HISS predicts that Mg3Cu3In in R-3m (on the lattice of Mg3Rh3In) has a theoretical band gap of 0.00 eV.
r2SCAN predicts that OsGa3 in P4_2/mnm ((001) in-plane biaxial strain of +1.2%) has a theoretical band gap of 0.85 eV.
MVS predicts that carbon dioxide in C2 ((001) in-plane biaxial strain of -2%) has a theoretical band gap of 9.04 eV.
PBEsol+DMFT gives MoRuIrO6 in P3m1 ((0001) in-plane biaxial strain of -0.5%) a theoretical band gap of 0.00 eV.
GW (G₀W₀@HSE06) gives MgB2GeN4 in I-42m a theoretical band gap of 4.88 eV.
rVV10 predicts that CuAu2AsS4 in I-42m has a theoretical band gap of 0.00 eV.
r2SCAN predicts that ordered In0.8Ga0.2As in Imm2 (-2% [100] uniaxial strain) (remark: doubtful: the gap is so narrow that the bands may be crossed or inverted) has a theoretical band gap of 0.08 eV. Measurements on In0.8Ga0.2As (alloy, zinc blende, F-43m) find a band gap of 0.55 eV (film, 77 K, photoluminescence).
HISS+SOC gives ordered Hg0.5Zn0.5S0.25Se0.75 in R3m a theoretical band gap of 0.85 eV.
HSE06 gives LaCuAl2Ga in I4mm ((001) in-plane biaxial strain of +1.5%) a theoretical band gap of 0.00 eV.
HSE06 predicts that Ba2SrTe3 in P-3m1 has a theoretical band gap of 2.34 eV.
PBEsol+D3(BJ) predicts that Al2TeSe4 in I4/m (-1% [110] uniaxial strain) (remark: doubtful: the k-points may have missed a band edge, or a crossing of bands) has a theoretical band gap of 1.45 eV.
HSE06 predicts that IrPt5Ni3 in P31m has a theoretical band gap of 0.00 eV.
DD-RSH-CAM predicts that Cd2InPN4 in Pmn2_1 has a theoretical band gap of 1.75 eV.
HSE06 gives CaLaPTe in R3m (cell parameters taken from CaLaAsTe) a theoretical band gap of 1.51 eV.
HSE06 predicts that InGa3P2Sb2 in P3m1 (+1.5% biaxial strain in the (0001) plane) has a theoretical band gap of 0.00 eV.
HSE06 gives Ag2P2O7 in C2/m (+1.12% shear strain between [001] and [010]) a theoretical band gap of 0.53 eV.
HSE06 gives BaHf2As2 in I4/mmm a theoretical band gap of 0.00 eV.
MN12-SX gives TaMoAuPt in Pmmm (cell parameters taken from TaMoRhPt) a theoretical band gap of 0.00 eV.
HSE06 gives GaAl2NP2 in Imm2 (6 GPa) a theoretical band gap of 1.29 eV.
r²SCANh predicts that Ge2Te5 in C2/m has a theoretical band gap of 0.72 eV.
r2SCAN predicts that Sn3S2Te in P-3m1 (cell parameters taken from Pb3S2Te) (remark: doubtful: the gap is so narrow that the bands may be crossed or inverted) has a theoretical band gap of 0.04 eV.
HSE06 gives Zn5STe4 in R3m (+2.25% shear strain between [11-20] and [0001]) a theoretical band gap of 1.46 eV.
r2SCAN gives ordered RbLiTe0.5Se0.5 in Imma (+1% [001] uniaxial strain) a theoretical band gap of 2.77 eV.
HSE06 predicts that BaZnTe2O7 in Ama2 ((001) in-plane biaxial strain of -3%) has a theoretical band gap of 3.85 eV.
HSEsol gives caesium hexafluoroplatinate(IV) in Fm-3m a theoretical band gap of 4.98 eV.
HSE06 predicts that Re3N in P-6m2 has a theoretical band gap of 0.00 eV.
r²SCANh predicts that MgZn2O3 in P3m1 ((0001) in-plane biaxial strain of +1%) has a theoretical band gap of 2.63 eV. In experiments on MgZn2O3 (alloy, P63mc), the band gap is 3.99 eV (film, optical transmission).
B3LYP gives Ag2CdGeS4 in I-42m (uniaxial [100] strain of +2%, laterally clamped) a theoretical band gap of 1.86 eV. When unstrained Ag2CdGeS4 (orthorhombic) is measured, the band gap is 2.32 eV.
HSE06 gives Ga3NPSb in P3m1 (at 2 GPa) a theoretical band gap of 0.00 eV.
HSE06 gives Ag2HgSiS2Te2 in Fmm2 a theoretical band gap of 0.85 eV.
r2SCAN gives Sr2MgCrO6 in I4/m a theoretical band gap of 0.47 eV.
HSE06 gives vanadium aluminium carbide MAX phase in P6_3/mmc a theoretical band gap of 0.00 eV. In the lab, it shows a band gap of 0 eV (MAX phase, a metal, no gap).